Simulation summary

PBEsol predicts that Al4Ba (space group I4/mmm) has an average volume per atom of 23.0 A^3/atom.
MACE-MPA-0 (machine-learned potential) gives dolerophanite (Cu2SO5) an average volume per atom of 12.5 A^3/atom. Measurements on it find a volume of 11.94 Å³/atom (diffraction).
SevenNet-0 (machine-learned potential) predicts that C15 Ni2Hf has an average volume per atom of 13.8 A^3/atom. Measurements on it find a volume of 13.72 Å³/atom (diffraction).
r²SCAN gives silver(I) sulfide (space group Cmcm) (remark: doubtful: it relaxed to a cell whose proportions differ from the given one's by over 8%) an average volume per atom of 20.4 A^3/atom. In experiments on Ag2S (P21/c), the volume is 17.97 Å³/atom (diffraction).
SevenNet-l3i5+D3(BJ) (machine-learned potential) gives SnPtS2Se2 (space group Pm) an average volume per atom of 21.2 A^3/atom.
PBEsol gives Al3Ni2Fe (space group P-3m1) an average volume per atom of 11.6 A^3/atom.
SevenNet-l3i5 (machine-learned potential) gives NbVO4 (space group Pmn2_1) an average volume per atom of 11.7 A^3/atom.
SevenNet-l3i5 (machine-learned potential) predicts that FeTl2GeTe4 (space group I-42m) has an average volume per atom of 32.0 A^3/atom.